Calculated properties

formula	symmetry	system	experiment	theory	result
MoTiS3Se	P3m1	bismuth-for-titanium substitution (Bi_Ti), 1 in every 4 substituted	-	r2SCAN+D3(BJ)	substitution energy E_sub 5.5 eV
cubic Laves phase LaMg2	-	-	-	SCAN	mean density of states in a window of roughly ±0.4 eV centred on E_F 0.904 states/eV per atom
(110) cadmium pyrovanadate surface	C2/m	film thickness 5.5 Å	-	B3LYP	theoretical VBM–CBM gap 4.4 eV
MnNi3O4	P2/m	Fe substituting for Mn, 1 in 4	-	DFT-PBEsol	mean density of states in a window of roughly ±0.4 eV centred on E_F 0.378 states/eV per atom; spin polarization near E_F 32.73 %; net spin magnetisation per cell 0.395 μ_B; largest on-site spin moment 3.745 μ_B
(010) Ni3PdSi4 surface	P21/m	film thickness 5.1 Å	-	DFT (r2SCAN)	vacuum work function 4.6 eV
HfSSe	P2/m	atomically thin sheet, 2 ML	-	DFT (LDA)	EA 5.5 eV
(100) tetragonal hafnia surface	-	film thickness 3.6 Å	bulk HfO2 (monoclinic, P21/c): band gap 5.54 eV (single crystal, optical measurement quoted from earlier work)	revPBE	theoretical VBM–CBM gap 4.0 eV
ordered Ga0.5Al0.5P	P3m1	silicon-for-phosphorus substitution (Si_P) (site 4 of 6), 1 in every 18 substituted	-	DFT (LDA)	unit-cell parameter a 3.818 angstrom; unit-cell edge length c 19.00 angstrom; avg. dopant–NN distance (4 neighbors) 2.365 angstrom; change in average atomic volume 0.442 %